Simulation summary

[r2SCAN+rVV10] PbLa2S4 (P2221): volume per atom = 24.1 Å^3/atom
[DFT-HSE06] LaMoBO₆ (No. 4): volume per atom = 12.8 Å^3/atom [lab value: LaMoBO6 (P21/c): volume 12.84 Å³/atom (173 K, diffraction)]
[DFT-r2SCAN] IrSiAs (Pmn21): volume per atom = 16.3 Å^3/atom
[DFT-r2SCAN] ZnGeO₃ (No. 160): volume per atom = 10.4 Å^3/atom
[DFT-PBEsol] Ba₃PtN (No. 63): volume per atom = 28.1 Å^3/atom
[r2SCAN+rVV10] VO₂(OH) (No. 9): volume per atom = 9.5 Å^3/atom
[DFT-r2SCAN] Sr₂CdZnO₄ (No. 8): volume per atom = 14.4 Å^3/atom
[DFT-PBEsol] PaNi (No. 63): volume per atom = 17.7 Å^3/atom
[DFT-r2SCAN] RbLiO (Pnma): volume per atom = 16.9 Å^3/atom [lab value: volume 17.11 Å³/atom (diffraction)]
[r2SCAN+rVV10] IrPSe (No. 31): volume per atom = 16.9 Å^3/atom
[r2SCAN+rVV10] CsScI₃ (No. 194): volume per atom = 39.5 Å^3/atom
[r2SCAN+rVV10] InAsF6 (R-3): volume per atom = 14.4 Å^3/atom
[rev-vdW-DF2] gamma-PdCl2 (P21/c): volume per atom = 22.2 Å^3/atom [lab value: PdCl2 (Pnnm): volume 23.33 Å³/atom (diffraction)]
[DFT-r2SCAN] Cs₉Mo₆Re₅O₄₀ (No. 1): volume per atom = 21.7 Å^3/atom
[r2SCAN+rVV10] Bi₂InSe₄I (No. 160): volume per atom = 29.8 Å^3/atom
[HSE06+D3] SbSeI (No. 62): volume per atom = 29.5 Å^3/atom [lab value: volume 31.15 Å³/atom (diffraction)]